First-principles data

ordered Sn0.5Ge0.25Si0.25 (No. 8)
functional: PBEsol
N(E) within ~0.2 eV of EF: 0.372 states/eV per atom
Fermi velocity averaged over the Fermi surface: 9.321 10⁵ m/s

Pb3S2Te (No. 164), Cl(Te), 1/4 substitution
functional: r2SCAN
ΔE_sub: -0.5 eV

zircon-type BNbO4, V(B)^0, 36-atom simulation cell, with respect to the elemental phases
functional: PBE
formation enthalpy: 10.7 eV

ordered W0.5Mo0.5N(11-20) surface (No. 187), d_slab = 8.5 Å
functional: PBEsol
work function: 4.5 eV

ordered In0.4Ga0.2Al0.4P0.2As0.8 (No. 8)
functional: PBEsol+D3(BJ)
reciprocal of the direction-averaged inverse hole effective mass: 0.102 m0

Sc7Mg (No. 187), H(i)^0, 24-atom simulation cell
functional: LDA
N(E) within ~0.4 eV of EF: 1.597 states/eV per atom

GeSi3 (Pmc21), (010) surface, 13.4 Å film, hydrogen-capped
functional: PBEsol
ionization energy: 4.4 eV

ordered In0.75Ga0.25Sb0.25As0.75 (No. 25), Te(As) (site 2 of 3), 8.33% Te-doped, +1% (001) epitaxial strain ({001} in tetragonal indexing)
functional: PBEsol
a-axis length: 4.340 angstrom
b lattice parameter: 4.367 angstrom
c: 12.20 angstrom
mean dopant-site bond length (CN = 4): 2.828 angstrom
relative variation of the volume per atom: 1.405 %

B2 AuZn (Pm-3m), (110) surface, 11.2 Å film
functional: PBE
average nearest-neighbor distance ⟨dNN⟩: 2.750 angstrom
separation of the film's two opposite outermost atomic planes: 9.253 angstrom
smallest interatomic separation: 2.734 angstrom

AlIn5N6 (No. 115), C(N) (site 3 of 3), 8.33% C doping
functional: PBEsol
remark: doubtful: the moment doesn't fit the electron count, so bands are partly filled on this k-mesh
net spin magnetization integrated over the cell: 0.697 Bohr magnetons
maximum local spin moment: 0.172 Bohr magnetons

Cu2GeTe3 (Imm2), (100) surface, 4.3 Å film
functional: PBEsol
average nearest-neighbor distance ⟨dNN⟩: 2.495 angstrom
separation of the film's two opposite outermost atomic planes: 2.771 angstrom
smallest interatomic separation: 2.482 angstrom

Sn2Ni3 (No. 62)
functional: PBE
heat of formation: -0.3 eV per atom
experiment: Sn2Ni3 (phase not stated): formation enthalpy -156 kJ/mol (298 K)

Nb3Au (Pm-3n), Pt substituting for Au, 1 in 8
functional: r2SCAN
remark: doubtful: it includes the strain energy of another functional's geometry
ΔE_sub: -1.3 eV

NiPtCo (No. 44)
functional: optB88-vdW
remark: doubtful: it includes the strain energy of another functional's geometry
heat of formation: 0.0 eV per atom

anatase HfO2(001) surface, d_slab = 7.8 Å
functional: HSE06@PBE
EA: 1.6 eV
experiment: HfO2 (phase not stated): electron affinity 2.7 eV

InGaAl3As5 (Imm2), (100) surface, 6.1 Å film
functional: PBEsol+D3(BJ)
remark: doubtful: so small a gap may close between the k-points
theoretical bandgap: 0.0 eV

InZn5Mg6 (No. 44)
functional: PBE
N(E) within ~0.4 eV of EF: 0.335 states/eV per atom

BN (No. 187)
functional: rev-vdW-DF2
single-crystal elastic constant C44: 6.17 GPa
Hill-averaged Poisson ratio: 0.221
experiment: BN (F-43m): Poisson's ratio 0.12 (single crystal, dense-aggregate value from single-crystal elastic constants)

BaSrZrTiO6 (F-43m)
functional: SevenNet-l3i5+D3(BJ) (machine-learned potential)
Hill shear modulus: 89.95 GPa
VRH Young's modulus: 228.1 GPa
maximum zone-centre vibrational frequency of the computational cell: 809.4 cm⁻¹
Hill-averaged Poisson ratio: 0.268
polycrystalline longitudinal sound velocity: 7.104 km s⁻¹
transverse sound velocity vt of the polycrystalline aggregate: 4.000 km s⁻¹

zinc-blende GaAs(110) surface (No. 216), d_slab = 16.3 Å
functional: PBE+D4
ionization energy: 4.9 eV
experiment: ionisation energy 5.56 eV (single crystal, (110) face, cleaved surface, photoelectric yield)

Al4NiCo2Ir (No. 25), Co(Ni)^0, 32-atom simulation cell
functional: r2SCAN
N(E) within ~0.4 eV of EF: 0.315 states/eV per atom
spin polarisation in the vicinity of the Fermi level: 29.21 %
net spin magnetization integrated over the cell: 5.557 Bohr magnetons
maximum local spin moment: 0.854 Bohr magnetons

MgZnO2 (Cm), (010) surface, 8.1 Å film
functional: PET-OMat-S+D3(BJ) (machine-learned potential)
surface energy per unit area: 1.5 J/m^2

WTaS4 (No. 8)
functional: PBE+D3(BJ)
N(E) within ~0.4 eV of EF: 0.396 states/eV per atom

fcc Ni(001) surface, d_slab = 3.5 Å
functional: PBE
net spin moment: 0.7 Bohr magnetons per atom